First-principles data

HSE06 predicts that TeSe2 in R-3m, rhombohedral has a calculated least direct gap of 0.43 eV, a calculated band gap with spin-orbit coupling of 0.26 eV and a calculated least direct gap with spin-orbit coupling of 0.26 eV.
GW (G₀W₀@r2SCAN) predicts that stannite Cu2CdSiTe4 in I-42m, tetragonal has a quasiparticle weight at valence top of 0.73 and a quasiparticle weight at conduction bottom of 0.77.
r2SCAN+rVV10 gives BiMnIn2S6 in P21/m, monoclinic an energy above hull of 84 meV/atom, a cohesive energy of 3.64 eV/atom, a density of 4.69 g/cm³ and a formation energy with spin-orbit coupling of -0.630 eV/atom.
r2SCAN predicts that Gd3WO6Cl3 in P63/m, hexagonal has an other spins edge below the valence band top of 0.13 eV and an other spins edge above the conduction band bottom of 0.07 eV.
r2SCAN predicts that Sr2LaAl9 in R-3m, rhombohedral has an elastic constant (C11) of 116 GPa, an elastic constant (C12) of 33.5 GPa, an elastic constant (C13) of 34.3 GPa, an elastic constant (C33) of 126 GPa, an elastic constant (C44) of 40.6 GPa and an elastic constant (C14) of -7.9 GPa.
r2SCAN gives Y2Ni3PdGe4 in P-4m2 a formation energy of -0.7 eV/atom.
r2SCAN+rVV10 predicts that Bi2N2Se3 in P-1, triclinic has a nearest neighbours (N–N) of 1.09 Å and a nearest neighbours (Bi–Se) of 2.70 Å.
r2SCAN gives Sr2IrO4 in I4/mmm a reflectance (450 nm) of 14 %, a reflectance (550 nm) of 13 %, a reflectance (633 nm) of 9 % and a reflectance (650 nm) of 9 %.
r2SCAN gives Hf2CrB6 in P6/mmm a site moments (Cr) of 2.33 μB.
r2SCAN gives CaSc2Au4Al in R-3m, rhombohedral a shear modulus of 29.7 GPa, a Young's modulus of 78.4 GPa, a Poisson ratio of 0.32, a density of 9.95 g/cm³, a hydrostatic bulk modulus of 64.4 GPa and a universal anisotropy index of 1.3.
r2SCAN predicts that Ca2Au3In6 in P-62m, hexagonal has a plasma frequency of 3.96 eV, a rms Fermi velocity of 7.04 ×10⁵ m/s, a resistivity times mean free path of 23.8 ×10⁻¹⁶ Ω m², a lowest plasma frequency of 3.26 eV, a highest plasma frequency of 5.07 eV and a resistivity times mean free path along best axis of 13.5 ×10⁻¹⁶ Ω m².
r2SCAN gives AgNi5Se8 in F-43m, cubic a formation energy of -0.3 eV/atom.
r2SCAN gives Ti6Sn2P in P-62m, hexagonal a formation energy of -0.7 eV/atom.
r2SCAN+U+rVV10 gives RbAgMoBr6 in C2/c, monoclinic a field gradient Vzz (Mo) of 2.03 ×10²¹ V/m², a field gradient's asymmetry (Mo) of 0.14, a quadrupole coupling size (Mo) of 1.08 MHz and a highest NQR line (Mo) of 0.323 MHz.
r2SCAN+rVV10 predicts that PdTaF6 in C2/m has a nearest neighbours (Ta–F) of 1.89 Å and a nearest neighbours (Pd–F) of 2.24 Å.
r2SCAN+rVV10 gives Cs2MgCd2Se4 in C2/m, monoclinic a hole mass (at 19° from c) of 0.54 m_e, a hole mass (at 19° from the normal to the bc plane) of 2.3 m_e and a hole mass (along b) of 16 m_e.
r2SCAN+rVV10 predicts that Cs2AlBS4 in Fddd has a quadrupole coupling size (Al) of 3.64 MHz, a highest NQR line (Al) of 1.09 MHz, a field gradient Vzz (B) of 0.095 ×10²¹ V/m², a field gradient's asymmetry (B) of 0.57, a quadrupole coupling size (B) of 0.094 MHz and a highest NQR line (B) of 0.049 MHz.
r2SCAN predicts that LaCuPF in P4/nmm, tetragonal has a states at the Fermi level per eV per atom of its element (La 5d) of 0.039, a states at the Fermi level per eV per atom of its element (La 4f) of 0.019, a states at the Fermi level per eV per atom of its element (Cu 3d) of 0.034, a states at the Fermi level per eV per atom of its element (P 3p) of 0.068 and a states at the Fermi level per eV per atom of its element (F 2p) of 0.001.
r2SCAN predicts that skutterudite CeRu4Sb12 has an elastic constant (C11) of 210 GPa, an elastic constant (C12) of 50.0 GPa and an elastic constant (C44) of 48.4 GPa. Measurements on it find a C11 of 155 GPa (filled skutterudite, single crystal, 4.2 K, ultrasonic phase comparison).
r2SCAN predicts that Cs2RbZrOF5 in I4mm, tetragonal has an energy above hull of 8 meV/atom, a cohesive energy of 4.86 eV/atom and a density of 4.30 g/cm³.
r2SCAN predicts that Mg3Zn3In8 in Immm has a mean Bader basin volume (Mg) of 9.0 Å³, a mean Bader basin volume (Zn) of 19.0 Å³ and a mean Bader basin volume (In) of 29.3 Å³.
r2SCAN+U predicts that LiCuCoF6 in P42nm, tetragonal has a volume of 11 Å³/atom.
r2SCAN gives CsBiGeO4 in P21/m, monoclinic a mean electron effective mass of 1.10 m_e.
r2SCAN+rVV10 shifted to the HSE06 gap gives C12H26N6O8 in P-1, triclinic a refractive index at 589 nm (at 52° from a) of 1.49, a refractive index at 589 nm (at 48° from c) of 1.66 and a refractive index at 589 nm (at 34° from b) of 1.74.
r2SCAN predicts that YScZn2Sn2 in P63/mmc, hexagonal has a resistivity times mean free path along worst axis of 86.3 ×10⁻¹⁶ Ω m².
r2SCAN gives Mg2Ni2AuZn5 in P4/mbm a permittivity at 633 nm (ε1) of -11 and a permittivity at 633 nm (ε2) of 16.
r2SCAN gives Ca6AgIn5 in P2/m a states at the Fermi level of 0.52 per eV per atom.
r2SCAN gives LaY2Cu in P4mm, tetragonal a states at the Fermi level of 0.87 per eV per atom.
r2SCAN predicts that HfTi2Mn in Immm, orthorhombic has a unscreened plasma energy of free electrons of 3.73 eV, a least unscreened plasma energy over polarisations of 3.42 eV, a lowest plasmon of 9.47 eV, a sunlight absorbed by an opaque piece of 43 %, a daylight through a 10 nm film of 14 % and a width of hyperbolic range of 0.00 eV.
r2SCAN+rVV10 predicts that FrAuBr2Cl in I4/mmm, tetragonal has a distance to the next valence band of 0.83 eV.
r2SCAN+rVV10 gives Y3Te2Se in C2/m, monoclinic a unscreened plasma energy of free electrons of 2.80 eV, a least unscreened plasma energy over polarisations of 1.95 eV, a lowest plasmon of 16.06 eV, a plasmonic quality −ε1/ε2 at 633 nm of 0.69, a sunlight absorbed by an opaque piece of 47 % and a daylight through a 10 nm film of 64 %.
r2SCAN predicts that SrPd9Sb2 in I41/amd has a volume of 18 Å³/atom.